First-principles data

Na$_3$SbTe$_3$ in P2$_1$3, #198
functional: r2SCAN+rVV10
volume: 31 Å^3/atom

Y4SiS3 in I4/mmm
functional: r²SCAN
volume: 22 Å^3/atom

Ta2Si2C3P2 in P-3m1
functional: r2SCAN+rVV10
volume: 13 Å^3/atom

Sr2Mg7P in P-3
functional: r²SCAN
volume: 28 Å^3/atom

CaRuGe in P4/nmm
functional: r2SCAN+rVV10
volume: 20 Å^3/atom

Sc(SO$_4$)Cl in P4/nmm, #129
functional: r2SCAN+rVV10
volume: 15 Å^3/atom

Sr$_2$CdAs$_2$ in Cmc2$_1$, #36
functional: r2SCAN+rVV10
volume: 29 Å^3/atom
experiment: volume 28.52 Å³/atom (150 K, diffraction)

Ni$_3$Sb in I4/mmm, #139
functional: r²SCAN
volume: 13 Å^3/atom
experiment: Ni3Sb (Pmmn): volume 13.02 Å³/atom (diffraction)

thallous triiodide in C2/m, #12
functional: r2SCAN+rVV10
volume: 42 Å^3/atom

LuNiAs in P-62m, #189
functional: r²SCAN
volume: 16 Å^3/atom

rhombohedral RbPCl₆ in R3̄m
functional: r2SCAN+rVV10
volume: 25 Å^3/atom

AlNCl$_4$ in C2/m, #12
functional: rev-vdW-DF2
volume: 24 Å^3/atom

hafnium(I) chloride in R-3m, #166
functional: rev-vdW-DF2
volume: 22 Å^3/atom

La2Ge2NH in R3m
functional: r²SCAN
volume: 20 Å^3/atom

γ-diindium trisulfide in P-3m1, #164
functional: optB86b-vdW
volume: 23 Å^3/atom
experiment: In2S3 (R-3c): volume 21.83 Å³/atom (diffraction)

3R-ZrCl2 in R3m
functional: r2SCAN+D4
volume: 22 Å^3/atom
experiment: volume 21.33 Å³/atom (diffraction)

CsLiTlAsO$_4$ in Cmc2$_1$, #36
functional: r2SCAN+rVV10
volume: 17 Å^3/atom

Cs$_2$Sn$_2$IBr$_5$ in P4/mbm, #127
functional: r2SCAN+rVV10
volume: 39 Å^3/atom

Zn$_2$SeBr$_2$ in I-4m2, #119
functional: HSE06+D3
volume: 26 Å^3/atom

LiCd$_2$BrCl$_4$ in P-3m1, #164
functional: r2SCAN+D4
volume: 25 Å^3/atom

Cr$_3$GeC in Cmcm, #63
functional: r²SCAN
volume: 12 Å^3/atom

K$_4$Cu$_3$Sn$_{20}$ in R3, #146
functional: r2SCAN+rVV10
volume: 31 Å^3/atom

MgPt3O4 in C2/m
functional: r²SCAN
volume: 12 Å^3/atom

SrMgSn in Pnma, #62
functional: r2SCAN+rVV10
volume: 29 Å^3/atom
experiment: volume 29.35 Å³/atom (diffraction)